Simulation summary

ZrTi3Re8 [P3m1], +4.5% shear strain between [11-20] and [1-100]
functional: PET-OMat-S (machine-learned potential)
strain energy: 6.603 meV atom⁻¹
shear stress component: 2.801 GPa

TlTcO4 [I41/a]
functional: PBEsol
static relative permittivity: 12

NbTiCa2O6 [P4/mmm, #123], using the Sr2TiNbO6 cell parameters
functional: PBEsol
DOS near E_F (about ±0.2 eV): 0.198 states/eV per atom

wurtzite AlSb [P63mc, #186], uniaxially strained by -0.75% along [0001]
functional: RPBE+D3
average volume per atom: 29 Å³/atom
observed: unstrained AlSb (F-43m): volume = 28.86 Å³/atom (diffraction)

ZrSiO4 [Cmmm, #65], using the GeSiO4 cell parameters
functional: GW (G0W0 from PBE)
calculated lowest direct band-gap energy E_dir: 3.340 eV

Cd7Li [P-6m2, #187]
functional: LDA
calculated bandgap energy: 0.0 eV

Co3YB2 [P6/mmm, #191], ε_biax = +3% in the (0001) plane
functional: r2SCAN
DOS near E_F (about ±0.2 eV): 0.550 states/eV per atom

W4Ti3 [Fmmm, #69], uniaxially strained by +1.6% along [001]
functional: PBE
unit-cell edge length a: 3.149 angstrom
lattice parameter b: 4.534 angstrom
c: 32.32 angstrom
density: 12.65 g/cm^3
mean distance to the closest neighbouring atom: 2.750 angstrom
minimum distance from Ti to its nearest neighbors: 2.760 angstrom

Sn2GeSi7 [R3m]
functional: GFN1-xTB (tight binding)
average volume per atom: 24 Å³/atom

Ga2In2AsSb3 [R3m, #160]
functional: revPBE
average volume per atom: 33 Å³/atom

grattarolaite (Fe3PO7) [R3m, #160]
functional: PBEsol
remark: doubtful: it includes the strain energy of another functional's geometry
enthalpy of formation: -1.5 eV per atom

VTiS3Se [P3m1, #156], using the TiMoS3Se cell parameters
functional: r²SCAN+rVV10
net magnetic moment μ: 0.2 μB/atom

Ga4PAs3 [Amm2]
functional: PBEsol
average volume per atom: 22 Å³/atom

rutile ZnF2
functional: GLLB-SC
remark: doubtful
m_h* (harmonic average over directions): 1.765 mₑ

LaYAl2O6 [P4/mmm]
functional: RPBE
enthalpy of formation: -3.0 eV per atom

1T-NiTe2, ε_biax = +0.75% in the (10-10) plane
functional: PBE+D3(BJ)
DOS near E_F (about ±0.2 eV): 0.541 states/eV per atom
average v_F: 6.093 10⁵ m/s
strain energy: 0.815 meV atom⁻¹
mean biaxial stress (tension positive): 0.865 GPa

PdSbI [Pca21]
functional: rev-vdW-DF2
DOS near E_F (about ±0.4 eV): 0.551 states/eV per atom

CoRu [Cm, #8], uniaxially strained by -3% along [001]
functional: PBE
net magnetic moment μ: 0.2 μB/atom

Au2Mn [I4/mmm, #139]
functional: PBE
net magnetic moment μ: 1.3 μB/atom
observed: saturation moment per atom = 1.16 μB (tetragonal, in a saturating field, field-induced ferromagnetic state, extrapolated to infinite field and 0 K, magnetization)

wurtzite HgSe [P63mc], on the lattice of CdSe
functional: PBEsol
softest optical mode frequency at q = 0 (negative if unstable): 16.66 cm⁻¹

α-Bi
functional: revTPSS
average volume per atom: 35 Å³/atom
observed: volume = 35.39 Å³/atom (diffraction)

SiO2 [I41/amd, #141]
functional: B3LYP
calculated lowest direct band-gap energy E_dir: 9.030 eV
observed: SiO2 (P42/mnm): optical gap = 8.75 eV (single crystal, 290 K, optical absorption threshold)

ZrSi3C4 [R3m, #160]
functional: PBEsol
m_h* (harmonic average over directions): 0.698 mₑ

AlCo2Ti [P4/mmm, #123]
functional: PBE
DOS near E_F (about ±0.2 eV): 0.731 states/eV per atom
average v_F: 2.699 10⁵ m/s